crystal & symmetry & system & experimental value & theory & remark & result \\
\hline
CoAuAg$_{2}$ intermetallic & #160 & - & - & EAM (force field) & without LO-TO splitting & highest Γ-point phonon frequency 223 cm⁻¹ \\
scandium zirconium nitride Sc$_{2}$ZrN$_{3}$ & #164 & - & - & HSE & - & near-Fermi-level density of states (DOS, window half-width ≈ 0.2 eV) 0.140 states/eV per atom \\
ordered CsMn$_{2}$Se$_{1.5}$S$_{0.5}$ & #38 & - & - & GGA-PBEsol & not the ground state & frequency of the lowest Γ-point optical mode (negative values denote imaginary frequencies) 60.06 cm⁻¹ \\
MoPd$_{3}$ intermetallic & #194 & - & - & PBEsol+SOC & - & near-Fermi-level density of states (DOS, window half-width ≈ 0.2 eV) 0.924 states/eV per atom \\
zinc-blende InP & - & - & volume 25.03 Å³/atom (diffraction) & r²SCAN & - & volume 25.8 Å³/atom \\
ordered AgGaS$_{1.5}$Te$_{0.5}$ & #5 & +1.5% equibiaxial strain in (001) & - & HSE & without LO-TO splitting & highest Γ-point phonon frequency 335 cm⁻¹ \\
HgBeZn2S4 & R3m & - & - & GGA-PBEsol & doubtful: two programs disagree under PBEsol & lattice thermal conductivity (κ$_{xx}$ + κ$_{yy}$ + κ$_{zz}$)/3 at 300 K 2.391 W/(m K); basal-plane (⊥ c) lattice thermal conductivity at T = 300 K 3.272 W/(m K); κ$_{L}$ along the c axis at 300 K 0.630 W/(m K); average lattice thermal conductivity of the isotopically pure crystal at 300 K 2.478 W/(m K) \\
PdCu$_{2}$Al intermetallic & #216 & - & - & EAM (force field) & - & volume 13.9 Å³/atom \\
Ti5Cu & Cmmm & - & - & AM05 & - & near-Fermi-level density of states (DOS, window half-width ≈ 0.2 eV) 1.534 states/eV per atom \\
Sc$_{2}$GeTe & #194 & uniaxial [11$\bar{2}$0] strain of +2.4% & - & MACE-MPA-0 (machine-learned potential) & - & strain-induced change in total energy 3.728 meV/atom; uniaxial tensile stress (negative in compression) 2.121 GPa \\
half-Heusler NaCdAs & - & - & - & r²SCAN+D3(BJ) & doubtful: the gap is so narrow that the bands may be crossed or inverted & theoretical lowest direct band-gap energy E$_{dir}$ 0.033 eV \\
Y$_{4}$PAsBiSb & #10 & - & - & MACE-MPA-0 (machine-learned potential) & - & bulk modulus K 66 GPa \\
ZnAlBS$_{4}$ & #82 & - & - & GGA-PBEsol & - & m$_{h}$* (harmonic average over directions) 1.089 m0; shear modulus (VRH average) 33.25 GPa; aggregate Young's modulus Y (VRH) 85.32 GPa; elastic constant C$_{11}$ 98.70 GPa; elastic constant C$_{12}$ 35.29 GPa \\
titanium gallium nitride Ti$_{6}$Ga$_{2}$N & #164 & - & - & r²SCAN & - & density ρ 5.513 g cm⁻³; average distance from each atom to its closest neighbor 2.235 Å; lattice parameter a 5.724 Å; c 4.678 Å; mean distance d$_{avg}$ of the 12 nearest atoms from the Ga site 2.856 Å \\
CoMo$_{3}$ intermetallic & #71 & - & - & r²SCAN & - & magnetization M 0.53 μB per atom \\
ordered AlP$_{0.25}$As$_{0.5}$Sb$_{0.25}$ & #82 & - & - & LDA & - & volume 23.1 Å³/atom \\
thallium gallium fluoride TlGaF$_{6}$ & #148 & - & - & TM & - & volume 12.9 Å³/atom \\
ordered Ga$_{0.75}$Al$_{0.25}$As$_{0.5}$Sb$_{0.5}$ & #25 & - & - & GGA-PBEsol & - & frequency of the lowest Γ-point optical mode (negative values denote imaginary frequencies) 49.35 cm⁻¹ \\
silver chromium nickel sulfide AgCr$_{4}$NiS$_{8}$ & #216 & in the AgCr$_{4}$NiSe$_{8}$ lattice & - & GGA-PBEsol & doubtful & average distance from each atom to its closest neighbor 2.408 Å; mean distance d$_{avg}$ of the 4 nearest atoms from the S site 2.452 Å \\
chromium boride CrB$_{2}$ & #166 & - & CrB2 (P6/mmm): formation enthalpy -130 kJ/mol (298 K) & MACE-MPA-0 (machine-learned potential) & - & formation energy -0.40 eV atom⁻¹ \\
indium manganese gallium fluoride InMnGaF$_{6}$ & #149 & -3% equibiaxial strain in (0001) & - & PBEsol0 & - & frequency of the lowest Γ-point optical mode (negative values denote imaginary frequencies) 50.70 cm⁻¹ \\
GaAl3AsSb3 & R3m & -3% uniaxial strain along [1-100] & - & GGA-PBEsol & - & volume 27.0 Å³/atom \\
KTl2InBr4 & P2/m & - & - & GGA-PBEsol & doubtful & m$_{h}$* (harmonic average over directions) 0.302 m0 \\
Ag2ZnSnS3Se & Cm & - & - & LDA & - & volume 22.4 Å³/atom \\